## Gd-doped wurtzite GaN with Gd on 33.3% of cation sites, (0001) layer biaxially strained by +2%, one Ga32Gd16N48 quasirandom cell, no configurational averaging
LDA results
remark: not checked against measurements
lattice constant a: 3.441 Å
lattice constant c: 5.186 Å

## Pt-Al compound Pt2Al3 (P-3m1)
r2SCAN results
lattice constant a: 4.2112 Å
lattice constant c: 5.1934 Å
experiment: a = 4.207, c = 5.173 Å (Ni2Al3 type, powder XRD with LaB6 standard)

## (Ca, F) co-doped anatase TiO2 (1 Ca_Ti + 2 F_O in 8 f.u.), lowest-energy configuration in the search, zero-stress geometry, symmetry P-42m, a ≤ b along the parent anatase axes
r2SCAN+rVV10 results
remark: not checked against measurements
lattice constant a: 3.782 Å
lattice constant b: 3.782 Å
lattice constant c: 10.314 Å
volume per formula unit: 36.89 Å³

## Zr-doped polar orthorhombic (Pca2_1) HfO2 with Zr on 75% of cation sites, the dopants filling adjacent cation planes normal to the polar phase's c axis in turn, supercell of Zr24Hf8O64, σij = 0 for all components
r2SCAN+rVV10 results
lattice constant a: 5.260 Å
lattice constant b: 5.050 Å
lattice constant c: 5.073 Å

## scandium-doped zinc blende GaN, 50 at.% on the cation sublattice, fully relaxed, single Ga24Sc24N48 SQS
LDA results
lattice constant a: 4.630 Å

## Y2B3C2 (Cmmm), b > c > a
r2SCAN results
lattice constant a: 3.396 Å
lattice constant b: 13.698 Å
lattice constant c: 3.642 Å
experiment: a = 3.405, b = 13.765, c = 3.631 Å (diffraction, on the paper's own axes)

## cation-codoped polar orthorhombic ZrO2 containing Sc (6.25% of cation sites) and Ta (6.25% of cation sites), fully relaxed, single Zr28Sc2Ta2O64 SQS
r2SCAN+rVV10 results
remark: not checked against measurements
lattice constant a: 5.258 Å
lattice constant b: 5.044 Å
lattice constant c: 5.070 Å

## wurtzite Al0.83Sc0.17N with Gd on 12.5% of the cation sites, stress-free, one quasi-random Al34Sc8Gd6N48 cell
LDA results
remark: not checked against measurements
lattice constant a: 3.262 Å
lattice constant c: 5.010 Å

## random bcc W0.917Re0.083 alloy
r2SCAN results
lattice constant a: 3.163 Å
mean Re-Re bond length: 2.776 Å
mean Re-W bond length: 2.735 Å
mean W-W bond length: 2.739 Å

## Ca-Ti co-doped wurtzite AlN with 16.7% Ca and 16.7% Ti on the cation sites, (0001) layer biaxially strained by +1%, one Al32Ca8Ti8N48 quasirandom cell, no configurational averaging
LDA results
remark: not checked against measurements
lattice constant a: 3.261 Å
lattice constant c: 4.986 Å

## Al-substituted polar orthorhombic HfO2 with Al on 6.25% of cation sites and 1.56% of the O sites vacant to compensate it, fully relaxed, single Hf30Al2O63 SQS
HSE06 results
remark: not checked against measurements
lattice constant a: 5.243 Å
lattice constant b: 5.013 Å
lattice constant c: 5.049 Å

## oxygen-deficient B-doped rutile TiO2 (2 Ti-site B and 1 O vacancy in 8 f.u.), space group P1, lowest-energy configuration sampled, fully relaxed at zero pressure, a ≤ b in the parent rutile frame
LDA results
remark: not checked against measurements; the rutile cell is probably only metastable
lattice constant a: 4.533 Å
lattice constant b: 4.606 Å
lattice constant c: 2.905 Å
volume per formula unit: 30.32 Å³
largest deviation of a cell angle from 90°: 0.8 degrees

## Ca-substituted perovskite SrTiO3 (4 Ca on Sr sites per 8 formula units), one special quasirandom structure, (001) film biaxially strained by 0%, Pm phase, pseudocubic a ≤ b
r2SCAN+rVV10 results
remark: not checked against measurements; for one orientation of the dopants
lattice constant a: 3.868 Å
lattice constant b: 3.868 Å
lattice constant c: 3.849 Å
volume per formula unit: 57.57 Å³

## rutile TiO2 with 2 Al for Ti and 2 interstitial Li in 8 formula units, lowest arrangement found, stress-free, space group C2, the ideal rutile cell's axes a ≤ b
PBEsol results
remark: not checked against measurements
lattice constant a: 4.635 Å
lattice constant b: 4.752 Å
lattice constant c: 2.882 Å
volume per formula unit: 31.74 Å³
largest deviation of a cell angle from 90°: 1.2 degrees

## Ti-doped polar orthorhombic ZrO2 (Pca2₁) with Ti on 6.25% of cation sites, (001) layer biaxially strained by +2%, one Zr30Ti2O64 quasirandom cell, no configurational averaging
r2SCAN results
remark: not checked against measurements
lattice constant a: 5.394 Å
lattice constant b: 5.154 Å
lattice constant c: 5.037 Å

## rutile TiO2 with 1 Ge for Ti in 16 formula units, stress-free, space group Fmmm, the ideal rutile cell's axes a ≤ b
r2SCAN+rVV10 results
remark: not checked against measurements
lattice constant a: 4.574 Å
lattice constant b: 4.574 Å
lattice constant c: 2.948 Å
volume per formula unit: 30.84 Å³
largest deviation of a cell angle from 90°: 0.1 degrees

## oxygen-deficient Sc-doped rutile TiO2 (2 Ti-site Sc and 1 O vacancy in 8 f.u.), epitaxial (110) film at 0% biaxial strain, lowest in energy of the configurations tested, Imm2, referred to ideal rutile axes, a ≤ b
PBEsol results
remark: not checked against measurements; for one orientation of the dopants
lattice constant a: 4.650 Å
lattice constant b: 4.650 Å
lattice constant c: 3.045 Å
volume per formula unit: 32.85 Å³
largest deviation of a cell angle from 90°: 3.8 degrees

## magnesium nickel phosphide (Mg2Ni3P) (R-3m)
RPBE results
lattice constant a: 5.0384 Å
lattice constant c: 10.9514 Å
experiment: a = 4.971, c = 10.961 Å (X-ray diffraction)

## anatase TiO2 with 2 Al for Ti and 1 Mo for Ti in 16 formula units, lowest arrangement found, stress-free, space group P-4m2, the ideal anatase cell's axes a ≤ b
r2SCAN+rVV10 results
remark: not checked against measurements
lattice constant a: 3.759 Å
lattice constant b: 3.759 Å
lattice constant c: 9.499 Å
volume per formula unit: 33.56 Å³

## rutile-structured TiO2 with Al-for-Ti and F-for-O substitutions (1 and 1, respectively, per 8-f.u. supercell), (001) film, biaxial strain ε = -2%, minimum-energy configuration among those sampled, Cm space group, ideal rutile coordinates with a ≤ b
r2SCAN+rVV10 results
remark: not checked against measurements
lattice constant a: 4.480 Å
lattice constant b: 4.480 Å
lattice constant c: 2.984 Å
volume per formula unit: 29.94 Å³
largest deviation of a cell angle from 90°: 0.9 degrees

## LuGa3 (Pm-3m)
RPBE results
lattice constant a: 4.2672 Å
experiment: a = 4.19 Å (Cu3Au type)

## perovskite BaTiO3:Al,Ta (1 Al_Ti + 1 Ta_Ti per 8 f.u.), most stable configuration found, fully relaxed, monoclinic Cm, pseudocubic a ≤ b ≤ c
LDA results
remark: not checked against measurements
lattice constant a: 3.943 Å
lattice constant b: 3.948 Å
lattice constant c: 3.948 Å
volume per formula unit: 61.47 Å³
mean bond angle at the anions that join octahedra: 176.5 degrees

## polar orthorhombic (Pca21) Hf0.5Zr0.5O2 with Lu on 12.5% of the cation sites and Nb on 12.5% of the cation sites, stress-free, one quasi-random Hf12Zr12Lu4Nb4O64 cell
HSE06 results
remark: not checked against measurements
lattice constant a: 5.268 Å
lattice constant b: 5.050 Å
lattice constant c: 5.082 Å

## cation-codoped polar orthorhombic HfO2 containing La (6.25% of cation sites) and Nb (6.25% of cation sites), fully relaxed, single Hf28La2Nb2O64 SQS
r2SCAN+rVV10 results
remark: not checked against measurements
lattice constant a: 5.257 Å
lattice constant b: 5.058 Å
lattice constant c: 5.080 Å